{"formula": "ordered In0.5Al0.5N", "sg": "P4/mmm, no. 123", "xc": "MACE-MPA-0 (machine-learned potential)", "bulk modulus K [GPa]": 217}
{"formula": "RuIrCo", "sg": "P3m1, no. 156", "xc": "GGA-PBEsol", "heat of formation [eV atom⁻¹]": 0.09}
{"formula": "KLiTa2O6", "sg": "Pmm2", "case": "+0.8% uniaxial strain along [010]", "xc": "MACE-MPA-0 (machine-learned potential)", "cell volume per atom [Å³ per atom]": 13.1}
{"formula": "ordered Ga0.5Al0.5As", "sg": "Cm, no. 8", "case": "(001) plane strained biaxially by -1%", "xc": "r2SCAN meta-GGA", "cell volume per atom [Å³ per atom]": 22.5}
{"formula": "AlCu", "sg": "Pm-3m, no. 221", "xc": "GGA-PBE", "cell volume per atom [Å³ per atom]": 13.4, "experiment": "AlCu (C2/m): volume 14.03 Å³/atom (diffraction)"}
{"formula": "Pt2Si", "sg": "I4/mmm", "case": "-0.5% biaxial strain in the (001) plane", "xc": "GGA-PBE", "cell volume per atom [Å³ per atom]": 15.8, "experiment": "unstrained Pt2Si (I4/mmm): volume 15.49 Å³/atom (diffraction)"}
{"formula": "tetragonal BaTiO3", "sg": "P4mm, no. 99", "xc": "MACE-MPA-0 (machine-learned potential)", "total energy with respect to the Amm2 structure [meV atom⁻¹]": 2.73}
{"formula": "CdSnO3", "sg": "C2/m, no. 12", "case": "(001) plane strained biaxially by -3.6%", "xc": "GGA-PBEsol", "remark": "doubtful", "harmonic mean of the directional hole effective masses [m_0]": 1.800}